Simulation summary

Compound; Symmetry; Case; expt.; Theory; Theoretical energy gap [eV]
Rb2AgSbBr6; Fm-3m; on the lattice of K2AgSbBr6; -; HSE06@PBE; 1.54
Y3C2Br; P-3m1; +1.5% biaxial strain in the (0001) plane, other dimensions held; -; DFT (PBEsol); 0.22
orthorhombic PtGe; -; ε_biax = +2.25% in the (001) plane, all other strains zero; unstrained PtGe (B31, Pnma): band gap = 0 eV (a metal, no gap); DFT-LDA; 0.00
Sb2O3; Fdd2; -; Sb2O3 (phase not stated): band gap = 4.2 eV; HSE06@PBE; 4.13
Ce3ZrO8; C2/m; -; -; HSE06 hybrid DFT; 3.66
RbYS2; R-3m; -1% biaxial strain in the (11-20) plane; RbYS2 (R-3m): optical gap = 4.04 eV (at room temperature, from photoluminescence excitation spectra, on an Eu-doped single crystal); GW (G0W0 from PBE); 3.81
WMo; R-3m; -; -; vdW-DF2; 0.00
HfSn₂SiO₈; R3m; -; -; WC; 2.76
K3Cl2I; P-6m2; on the lattice of Tl3Cl2I; -; HSE06@PBE; 4.27
Cd₂Mg₂S₃Se; Cmmm; -1% biaxial strain parallel to (010); -; HSE03; 0.77
Al₂CuIr; P4/mmm; -3% biaxial strain parallel to (100); -; DFT-LDA; 0.00
SnZnSb₂; I-42d; -; band gap = 0.4 eV; HSE06 hybrid DFT; 0.46
Cs4HFI2; Cmmm; -; -; DFT (PBE); 2.92
tetragonal SnK₂Cl₆; -; [001] axis strained uniaxially by +3%; -; PBE0@PBE; 4.93
GeSi₃O₈; Cmmm; +3% biaxial strain parallel to (001); -; DFT (PBEsol); 3.53
Cu₃InO₂; R-3m; -; -; PBE+D3(BJ); 0.00
AlGaN₂; P3m1; -; -; HSE06 hybrid DFT; 3.72
NbTaPdS₆; -; 2D slab; -; DFT-LDA; 0.00
2H-SiC; -; [1-100] axis strained uniaxially by -1%; unstrained SiC (2H, P63mc): band gap = 3.3 eV; GW (G0W0 from LDA); 3.12
NbTiGe₄; F222; -1.5% biaxial strain parallel to (001); -; DFT (PBE); 0.00
Sb₂RuAlO₆; C2/m; pressurized to 12 GPa; -; revTPSS; 0.00
MoW₃Te₈; P-6m2; -; -; HSE06@PBE; 1.18
SiSn; Cm; +2% biaxial strain parallel to (001); -; DFT (PBE); 0.00
Mg3CdO4; Pm-3m; -2% biaxial strain in the (001) plane; -; BLYP; 1.02
WVN₂; Pmm2; +0.8% biaxial strain parallel to (001); -; DFT (PBE); 0.00
TiHfO₄; Cm; -; TiHfO4 (orthorhombic, Pbcn): optical gap = 3.42 eV (film, annealed, indirect allowed transition, XPS Hf:Ti 0.38:0.62, optical absorption); DFT-LDA; 2.99
NbTaP₄; Cm; [100] axis strained uniaxially by +1.5%; -; HSE06 hybrid DFT; 0.00
SbGaSe₂Te; R3m; -; -; r2SCAN+D3(BJ)-ATM; 0.00
MoWS₄; -; 2D slab, in-plane uniaxial ε = +2%, ⊥ shortest lattice translation, other dimensions kept constant; -; r2SCAN meta-GGA; 1.53
cubic perovskite TaKO₃; -; ε_biax = -3.6% in the (001) plane, all other strains zero; unstrained TaKO3 (Pm-3m): band gap = 3.5 eV (powder, diffuse reflectance); GW (G0W0 from LDA); 3.79
stannite-type InZn₂CuSe₄; -; -; -; HSE06 hybrid DFT; 1.29
Pt4SiGe3; R3; -; -; r2SCAN+rVV10; 0.00